Computed values

compound; symmetry; system; theory; remark; calculated VBM–CBM gap [eV]; observed
Ruddlesden-Popper Ba2SnO4; -; biaxially strained by +1.5% in the (001) plane; GGA-PBE; -; 2.7; -
PtSe2; -; two-dimensional structure, uniaxial strain of +2.4% in the sheet plane, transverse to the shortest primitive vector, no Poisson relaxation; HSE06 hybrid DFT; -; 1.9; -
SrAl2SnO6; R32, rhombohedral; -; HSE06@PBE; -; 2.1; -
GdCu; Pm-3m, cubic; pressurized to 4 GPa; DFT-LDA; -; 0.0; -
cubic perovskite CsCaCl3; -; biaxially strained by -3% in the (110) plane; HSEsol; -; 6.6; -
PbBr2; Cmce, orthorhombic; -; WC; doubtful: a label or description may not fit the structure that was computed; 2.4; PbBr2 (Pnma): band gap 4.1 eV (8 K, two-photon excitation spectroscopy)
famatinite-type Cu3AsSe4; -; pressurized to 6 GPa; DFT-LDA; -; 0.0; Cu3AsSe4 (I-42m) at ambient pressure: band gap 0.88 eV (298 K)
WP; Fm-3m; at 10 GPa; AM05; -; 0.0; WP (B31, Pnma) at ambient pressure: band gap 0 eV (a metal, no gap)
Hf2N2O; P-3m1, trigonal; -; GGA-PBEsol; -; 1.8; -
rutile-type NiF2; -; biaxially strained by +2% in the (001) plane; GGA-PBEsol; doubtful; 0.0; unstrained NiF2 (P42/mnm): band gap 9.0 eV
EuHfP2; R-3m, rhombohedral; pressurized to 1.5 GPa; GGA-PBEsol; -; 0.0; -
Hf5S6Se2Te2; Cm; +1% uniaxial strain along [100]; PBE+D3(BJ); -; 0.0; -
LaYLu2O6; Pm; +1% uniaxial strain along [100]; HSE06@PBE; -; 5.4; -
V2CGe MAX phase; -; at the lattice parameters of Cr2CGe; rSCAN; -; 0.0; unstrained V2CGe (MAX phase, P63/mmc): band gap 0 eV (a metal, no gap)
Sr2ZrRuO6; I4/m, tetragonal; uniaxially strained by +1.5% along [100]; GGA-PBEsol; -; 0.0; -
HfMoS4; -; two-dimensional structure; HSE06 hybrid DFT; -; 0.0; -